Calculated properties

1. Rb2SiH5F in I4mm: r2SCAN average volume per atom 15.2 Å³/atom
2. HfTiZrNi4Si4 in #44: r2SCAN average volume per atom 13.6 Å³/atom
3. Mg4Nb2O9 in P-3c1: HSE06 average volume per atom 10.7 Å³/atom [expt.: volume = 10.79 Å³/atom (diffraction)]
4. Au5Zn2Ga2 in #12: PBEsol average volume per atom 17.0 Å³/atom
5. La6RhSn2 in P-62m: r2SCAN average volume per atom 31.5 Å³/atom
6. KLiHgF6 in #149: r2SCAN+SOC average volume per atom 16.1 Å³/atom
7. Al4GaN3As2 in #1: PBEsol average volume per atom 14.5 Å³/atom
8. strontium orthogermanate (Sr2GeO4) in #70: r2SCAN+D3(BJ)-ATM average volume per atom 15.9 Å³/atom
9. Na2H6PtO6 in #147: HSE06+D3 average volume per atom 8.8 Å³/atom [expt.: volume = 9.33 Å³/atom (diffraction)]
10. YAgTe2 in #113: PBEsol average volume per atom 28.0 Å³/atom
11. Mg8N4H3F in #166: r2SCAN average volume per atom 11.0 Å³/atom
12. Pd4TeSe3I8 in #8: rev-vdW-DF2 average volume per atom 28.9 Å³/atom